Computed values

SevenNet-l3i5 (machine-learned potential) gives Nb2Co3Cu (R-3m) a volume per atom of 13.2 Å³/atom.
HSE06 predicts that ordered Ga$_{2}$Si$_{0.5}$Ge$_{0.5}$S (I$\bar{4}$, tetragonal) has a volume per atom of 22.0 Å³/atom.
r2SCAN gives Sc$_{6}$TeO$_{12}$ (R$\bar{3}$, rhombohedral) a volume per atom of 11.4 Å³/atom.
SevenNet-0 (machine-learned potential) gives L21 AlCo$_{2}$Ti ((001) biaxial strain, ε = +3.6%) a volume per atom of 12.7 Å³/atom.
LDA gives Y$_{2}$H$_{2}$ClI$_{3}$ (P3m1, trigonal) a volume per atom of 23.0 Å³/atom.
PBEsol gives SbNO (Cc) a volume per atom of 20.1 Å³/atom.
r2SCAN+rVV10 predicts that MgGe4O9 (C2) has a volume per atom of 11.4 Å³/atom.
AM05 predicts that Ag$_{2}$SrTe$_{2}$ (P$\bar{3}$m1, trigonal) has a volume per atom of 28.7 Å³/atom.
r2SCAN gives Cu3TaSe2Te2 (Cmm2) a volume per atom of 24.6 Å³/atom.
r2SCAN gives gurimite (barium orthovanadate) a volume per atom of 15.9 Å³/atom. In the lab, Ba3V2O8 (R-3m) shows a volume of 15.79 Å³/atom (diffraction).
PET-OMAD-S (machine-learned potential) gives half-Heusler HfPtGe (F-43m) (+2.4% uniaxial strain along [001]) a volume per atom of 19.1 Å³/atom.
WC gives RuZrTe (F$\bar{4}$3m, cubic) (+0.8% [111] uniaxial strain) a volume per atom of 20.8 Å³/atom.
PET-OMAD-S+D3(BJ) (machine-learned potential) predicts that ordered InP$_{0.8}$As$_{0.2}$ (I$\bar{4}$m2, tetragonal) has a volume per atom of 25.2 Å³/atom.
HSE06 gives CdSr$_{2}$Sb$_{2}$ (Cmc2$_{1}$, orthorhombic) a volume per atom of 34.1 Å³/atom.
PET-MAD-S 1.6 (machine-learned potential) predicts that hexagonal gallium phosphide ((11$\bar{2}$0) biaxial strain, ε = -1.5%) has a volume per atom of 19.8 Å³/atom. Experimentally, unstrained GaP (F-43m) has a volume of 20.24 Å³/atom (diffraction).
OFR2 predicts that AgLa$_{2}$Mg (Fm$\bar{3}$m, cubic) has a volume per atom of 28.6 Å³/atom.
r2SCAN predicts that Nb$_{2}$BiKO$_{6}$ (P4mm, tetragonal) has a volume per atom of 13.4 Å³/atom.
LDA gives InCaF$_{6}$ (Fm$\bar{3}$m, cubic) a volume per atom of 18.9 Å³/atom.
rVV10 gives LuGeTe$_{3}$ (P$\bar{3}$1m, trigonal) a volume per atom of 33.4 Å³/atom.
PBEsol predicts that CdLu (R$\bar{3}$m, rhombohedral) has a volume per atom of 23.6 Å³/atom.
r2SCAN-L predicts that InAgGeSe$_{4}$ (I$\bar{4}$, tetragonal) has a volume per atom of 26.9 Å³/atom.
r2SCAN+D3(BJ)+SOC predicts that Hf2N2Se (C2/m) has a volume per atom of 14.8 Å³/atom.
r2SCAN+SOC predicts that Zn2Ge2P3As (C2) has a volume per atom of 20.5 Å³/atom.
PET-OMAD-S (machine-learned potential) gives Sr2Lu2Cu2SeS5 (Cm) a volume per atom of 20.8 Å³/atom.